First-principles data

With vdW-DF-cx, we obtain for CdMgSSe (Cm) (remark: doubtful: it includes the strain energy of another functional's geometry) a formation energy of -0.99 eV per atom. With PET-OMat-S+D3(BJ) (machine-learned potential), we obtain for K replacing Sr (K_Sr) in SrH2O2 (Pnma) (1/8 substitution) a substitution energy of 4.12 eV. Calculations on Pt2CoV (P4/mmm) with DFT-LDA (remark: doubtful) yield a density of states within about 0.4 eV of the Fermi level of 1.109 states/eV per atom, a spin polarisation near the Fermi level of 45.04 % and a largest spin moment on one atom of 0.942 μB. Calculations on Pt3Ni2Pd4 (Fmm2) with HISS yield a net magnetic moment of 0.57 μB per atom. With HSE06 hybrid DFT, we obtain for FrCdP (P4/nmm) a calculated smallest direct gap of 0.809 eV. With r2SCAN meta-GGA, we obtain for Nb substituting for Ti in TiRhCu4 (F-43m) (1 in 4) a lattice constant a of 6.700 Å, a mean distance from the doped site to its 16 nearest neighbours of 2.810 Å and a change in volume per atom of 0.325 %. Calculations on a neutral Ba-site vacancy (V_Ba) (9-fold site) in Ti2Ba3O6 (I4/mmm) (44-atom supercell) with DFT (PBEsol) yield a density of states within about 0.4 eV of the Fermi level of 0.360 states/eV per atom. Calculations on ordered RhAs0.5Sb0.5(001) surface (P2_1/c) (11.5 Å thin film) with HSE06 hybrid DFT (remark: doubtful: it includes the strain energy of another functional's geometry) yield a surface energy of 1.53 J/m². Calculations on a film with its surfaces parallel to the (101) planes of IrTa (film thickness ~11 Å, {210}-oriented with respect to the parent cubic axes) with DFT-LDA yield a density of states within about 0.2 eV of the Fermi level of 0.897 states/eV per atom. With TM, we obtain for BiSr4Te3 (Pm-3m) a density of states within about 0.4 eV of the Fermi level of 0.534 states/eV per atom. Calculations on Al2InScN4 (C2/m) with HISS (remark: doubtful) yield a hole mass (harmonic mean over directions) of 0.695 m_e. Calculations on ordered In0.6Al0.4Sb(100) surface (I-4m2) (6.8 Å thin film) with HSE12s yield an electron affinity of 4.54 eV. Calculations on NbPt2 (Fmmm) with PET-OMat-S (machine-learned potential) yield a volume of 16.6 Å³ per atom. Measurements on NbPt2 (Immm) find a volume of 15.60 Å³/atom (diffraction). With r2SCAN meta-GGA, we obtain for Au replacing Cd (Au_Cd) (site 2 of 3) in ordered Mg0.125Cd0.875O (P3m1) (1/21 substitution) a net spin moment of the cell of 1 μB and a largest spin moment on one atom of 0.330 μB. With r2SCAN+rVV10, we obtain for CsCl-type CoSi (Pm-3m) a density of states within about 0.4 eV of the Fermi level of 0.491 states/eV per atom, a spin polarisation near the Fermi level of -63.49 % and a largest spin moment on one atom of 0.968 μB. Calculations on FeSrB(100) surface (P4/nmm) (3.7 Å thin film) with HSE06 hybrid DFT (remark: doubtful) yield a work function of 3.34 eV.